DFT results

PBE run on w-BN [P63mc] finished: calculated band gap = 5.18 eV; vs experiment: BN (hexagonal, P63/mmc): band gap = 6.4 eV (approximate)
HSE06 run on lead monoselenide, sheet, +1% biaxial strain in its plane finished: ionization energy = 4.77 eV
PBE run on Zr2MoRu3Si3 [Amm2, orthorhombic] (remark: doubtful: it includes the strain energy of another functional's geometry) finished: formation energy = -0.74 eV per atom
PBEsol run on Mg2Zn3S4Se [R3m] finished: formation energy = -1.01 eV per atom
PET-OMat-S (machine-learned potential) run on CoPtSi2Ge2 [R-3m, rhombohedral] finished: elastic constant C44 = 33.91 GPa
r2SCAN+D3(BJ)-ATM run on TaMoS4 [P-6m2], at 0.5 GPa finished: density of states at the Fermi level = 0.392 states/eV per atom
PET-MAD-S 1.6 (machine-learned potential) run on CdHgSSe [R3m], -3% biaxial strain in the (0001) plane (remark: without LO-TO splitting) finished: highest zone-center phonon = 267 cm⁻¹
PBEsol run on WReSe4, sheet, +3.6% biaxial strain in its plane finished: work function = 4.83 eV
MACE-MPA-0 (machine-learned potential) run on hcp elemental cadmium, -1% biaxial strain in the (0001) plane finished: volume = 22.9 Å³ per atom; vs experiment: unstrained Cd (P63/mmc): volume = 21.59 Å³/atom (diffraction)
PET-OMAD-S (machine-learned potential) run on PtZnGe2 [P-3m1, trigonal] finished: volume = 17.6 Å³ per atom
HSE06@PBE run on HgZnTe2 [P-4m2, tetragonal], -4.5% uniaxial strain along [001], other dimensions held finished: calculated band gap = 0.97 eV
PBEsol run on wurtzite ZnSe [P63mc] finished: shear modulus (Hill average) = 28.15 GPa, Young's modulus (Hill average) = 73.88 GPa, elastic constant C11 = 105.4 GPa, elastic constant C12 = 50.48 GPa, elastic constant C13 = 38.56 GPa; vs experiment: ZnSe (F-43m): shear modulus = 29.1 GPa, Young's modulus = 69 GPa
PBEsol run on CdHgS2 [P3m1, trigonal], P3m1 order with 17% unlike pairs finished: formation energy = -0.43 eV per atom
GFN1-xTB (tight binding) run on Sn7Ge [P-43m, cubic], -1.5% biaxial strain in the (110) plane finished: energy relative to the unstrained cell = 3.836 meV/atom, mean in-plane stress, positive in tension = -1.072 GPa
PBE run on caesium iodide [Pm-3m, cubic], on the lattice of TlI finished: mean distance to the nearest neighbour = 3.706 Å, mean distance from the Cs site to its 8 nearest neighbours = 3.706 Å
r²SCAN run on AuBr [Fm-3m] finished: density of states within about 0.2 eV of the Fermi level = 0.291 states/eV per atom, mean Fermi velocity = 4.069 10⁵ m/s
revPBE run on ScAlO3 [I4/mcm] finished: electron effective mass = 1.22 electron masses
SevenNet-l3i5 (machine-learned potential) run on TaSbO5 [C2/m, monoclinic] finished: shear modulus (Hill average) = 75.84 GPa, Young's modulus (Hill average) = 200.3 GPa, Poisson's ratio (Hill average) = 0.321, longitudinal speed of sound in a polycrystal = 6.684 km/s, transverse speed of sound in a polycrystal = 3.436 km/s, elastic Debye temperature = 473.8 K
LDA run on BiGaPSb [Pmm2, orthorhombic], on the lattice of InGaPSb finished: density of states within about 0.2 eV of the Fermi level = 0.330 states/eV per atom, mean Fermi velocity = 5.755 10⁵ m/s
PBEsol run on GaAlAs2 [Cm, monoclinic], +1.5% uniaxial strain along [100] finished: calculated smallest direct gap = 0.948 eV
PBE0@PBE run on HgZn3S4 [Pm, monoclinic], at 6 GPa finished: calculated band gap = 3.20 eV
LAK run on rock salt hafnium(III) nitride (remark: without LO-TO splitting) finished: highest zone-center phonon = 489 cm⁻¹
PBE run on beta-Si3N4 [P63/m] finished: hole mass (harmonic mean over directions) = 1.049 m_e
PBE run on B2 CoAl [Pm-3m], -2% biaxial strain in the (001) plane finished: volume = 11.4 Å³ per atom